DFT results

ordered Cd$_{0.25}$Hg$_{0.25}$Zn$_{0.5}$S (I-4, #82) by r2SCAN meta-GGA → wavenumber of the lowest-lying optical phonon at the Brillouin zone centre (negative if imaginary) 47.54 cm-1
Sb$_{2}$O$_{3}$ (P2$_{1}$/c, #14), (010) biaxial strain, ε = -3.6% by rVV10 → E(ε) − E(0) 14.52 meV atom⁻¹, average in-plane stress (tensile positive) -3.805 GPa
AsPO$_{4}$ (Cmcm, #63) by OFR2 → theoretical direct gap E$_{g}$,dir 4.188 eV
VZr$_{2}$S$_{3}$Se$_{3}$ (P3m1, #156) by rVV10 → atomic volume 23 Å^3/atom
VPtS$_{3}$Se (P3m1, #156) by rVV10 → enthalpy of formation -0.6 eV/atom
Hf$_{2}$TiPt$_{9}$ (P-3m1, #164) by r2SCAN meta-GGA → enthalpy of formation -1.1 eV/atom
MoZnAl$_{2}$ (I4/mmm, #139) by GGA-PBEsol (remark: doubtful) → phonon resistivity ρ$_{ph}$ perpendicular to c at room temperature 14.48 uOhm cm, phonon contribution to the c-axis resistivity at room temperature 17.86 uOhm cm, electron-phonon mass enhancement parameter λ 0.079, electron MFP at room temperature 42.49 nm
B20 PdAl, +0.75% [110]/[001] shear strain by MEAM (force field) → E(ε) − E(0) 0.093 meV atom⁻¹, shearing stress 0.293 GPa
LaPdAs (I41md) by SevenNet-l3i5 (machine-learned potential) → wavenumber of the lowest-lying optical phonon at the Brillouin zone centre (negative if imaginary) 32.33 cm-1
CuHg2GaTeS3 (Cm) by GGA-PBEsol → compression modulus 63 GPa
ordered Ba$_{0.5}$Sr$_{0.5}$SnS$_{3}$ (Amm2, #38) by mTASK → harmonic mean of the directional hole effective masses 0.774 m₀
Cu$_{3}$YAl$_{2}$O$_{6}$ (C2/m, #12) by HSE06 hybrid DFT → mean Al–neighbor distance (6 nearest neighbors) 1.943 angstrom, mean Y–neighbor distance (6 nearest neighbors) 2.233 angstrom
WMoCrC$_{3}$ (P-6, #174) by RPA@r2SCAN → enthalpy of formation -0.1 eV/atom
ordered Bi$_{2}$Te$_{0.5}$Se$_{2.5}$ (Cm, #8) by DFT-LDA (remark: doubtful: the gap is so narrow that the bands may be inverted) → conduction-band effective mass 0.13 m₀
Li$_{3}$NbO$_{4}$ (I4/mmm, #139), +1.5% equibiaxial strain in (110), other strain components zero by DFT-LDA → E(ε) − E(0) 2.813 meV atom⁻¹, average in-plane stress (tensile positive) 4.353 GPa
MnGa (Pm-3m, #221) by DFT-LDA → density of states within about 0.2 eV of the Fermi energy 0.849 states/eV per atom, mean carrier speed at the Fermi energy 3.314 10⁵ m/s, electron spin polarization in an energy window around E$_{F}$ -69.84 %, highest spin magnetic moment among all atomic sites 1.679 μ_B
GeTe (Cmcm, #63) by rVV10 (remark: without LO-TO splitting) → ω$_{max}$(Γ) 232 cm-1 [measured: GeTe (R3m): highest zone-centre phonon = 123 cm⁻¹ (Raman)]
Sc$_{2}$GeO (P6$_{3}$/mmc, #194) by HSE06 hybrid DFT → density of states within about 0.2 eV of the Fermi energy 0.370 states/eV per atom, polycrystalline shear modulus in the Voigt-Reuss-Hill approximation 81.70 GPa, Hill-averaged Young's modulus 202.1 GPa, stiffness matrix element C11 215.3 GPa, stiffness matrix element C12 62.75 GPa, stiffness matrix element C13 88.55 GPa
ordered HgS$_{0.4}$Se$_{0.2}$Te$_{0.4}$ (R3m, #160) by Stillinger-Weber (force field) → atomic volume 29 Å^3/atom
Mn3AuN (Pm-3m) by MACE-MPA-0 (machine-learned potential) (remark: not the ground state; without LO-TO splitting) → ω$_{max}$(Γ) 553 cm-1
Ag$_{3}$Tl$_{2}$BiO$_{6}$ (C2/m, #12), (100) biaxial strain, ε = +0.8% by r2SCAN meta-GGA → theoretical direct gap E$_{g}$,dir 1.676 eV
ordered Mg$_{0.5}$Cd$_{0.25}$Zn$_{0.25}$Se$_{0.5}$S$_{0.5}$ (Amm2, #38) by DD-r2SCANH → theoretical bandgap energy 3.6 eV
Rb$_{2}$TiCl$_{4}$Br$_{2}$ (I4/mmm, #139) by HSE06 hybrid DFT → crystal density 3.095 g cm⁻³, average nearest-neighbor distance ⟨d$_{NN}$⟩ 2.670 angstrom, lattice constant a 7.319 angstrom, lattice constant c 10.42 angstrom, mean bond length between the Ti site and its 6 nearest neighbours 2.397 angstrom
AuAlSe$_{2}$O$_{8}$ (C2/m, #12) by SevenNet-0 (machine-learned potential) → atomic volume 15 Å^3/atom